formula & symmetry & system & experiment & theory & volume per atom [Å3/atom] \\
\hline
Mg4SnGeSi2N8 & P1 & - & - & MACE-MPA-0 (machine-learned potential) & 12 \\
CoPd & R-3m & - & - & SevenNet-0 (machine-learned potential) & 14 \\
In3AlAs4 & R3m & -2.4% biaxial strain in the (0001) plane & - & PBE+D3(BJ) & 26 \\
CoRhRu2 & Pmm2 & - & - & PET-OMat-S (machine-learned potential) & 13 \\
CGe3Si2Sn2 & Amm2 & +1.5% strain applied along the [010] axis & - & GFN1-xTB (tight binding) & 22 \\
ordered W0.5Mo0.5N & P3m1 & +1.5% strain applied along the [0001] axis & - & PBE & 12 \\
GaSc3N4 & P-6m2 & - & - & PET-OMAD-S (machine-learned potential) & 13 \\
In2Ni & Fm-3m & - & - & PBEsol & 19 \\
ordered Cd0.5Mg0.5Te & P3m1 & - & - & PET-OMAD-S (machine-learned potential) & 34 \\
GeSi3 & R3m & -0.75% biaxial strain in the (0001) plane & - & PBEsol & 20 \\
Li3Sb & P4/mmm & - & Li3Sb (Fm-3m): volume 17.75 Å³/atom (diffraction) & PBEsol & 18 \\
vanadium nitride & P63/mmc & - & VN (Fm-3m): volume 8.82 Å³/atom (293 K, diffraction) & PBEsol & 8 \\
AlB4Nb & Pmmm & - & - & LAK & 9 \\
LiIn & Fd-3m & - & volume 19.53 Å³/atom (diffraction) & MACE-MPA-0 (machine-learned potential) & 20 \\
AgLiO6Ta2 & R32 & -1.5% (0001) biaxial strain & - & PET-OMat-S (machine-learned potential) & 12 \\
N2Na5NiS & P4/mmm & - & - & PBEsol & 19 \\
GaO3Y & R-3c & - & - & MACE-MPA-0 (machine-learned potential) & 11 \\
S3TeVW & P3m1 & - & - & PBE+D3(BJ) & 18 \\
Hg4SeTe2S & Aem2 & - & - & PBEsol & 31 \\
Sr2GaTaO6 & I4/m & -2% uniaxial strain along [001] & unstrained Sr2GaTaO6 (I4/m): volume 12.27 Å³/atom (298 K, diffraction) & PBEsol & 12 \\
CoGe2Pt3Si2 & Pm & - & - & PBEsol & 15 \\
CdPbSe2 & P3m1 & P = 2 GPa & - & LDA & 30 \\
ordered HgS0.5Se0.5 & Pmc21 & - & - & Stillinger-Weber (force field) & 27 \\
Al9EuNiPd & P-6m2 & - & - & PBEsol & 18 \\
monoclinic indium monoselenide & - & - & - & PBEsol+D3 & 25 \\
Al2NbRu4Ti & P4/mmm & - & - & PBEsol & 14 \\
Nb2O8ScY & P2 & -1.5% (001) biaxial strain & - & PBEsol & 11 \\
lead zirconate & P4mm & - & PbZrO3 (Pbam): volume 14.25 Å³/atom (300 K, diffraction) & PBEsol & 14 \\
In3Lu & Pm-3m & - & volume 23.59 Å³/atom (diffraction) & PBE & 25 \\
ordered W0.5Mo0.5Se2 & Pmmn & +1% strain applied along the [010] axis & - & PBE+D3(BJ) & 20 \\
rhombohedral Sb & R-3m & +1% uniaxial strain along [11-20] & unstrained Sb (R-3m): volume 29.99 Å³/atom (78 K, diffraction) & PET-MAD-S 1.6 (machine-learned potential) & 32 \\
CO8Si3 & C2 & +0.75% (001) biaxial strain & - & PBEsol & 12 \\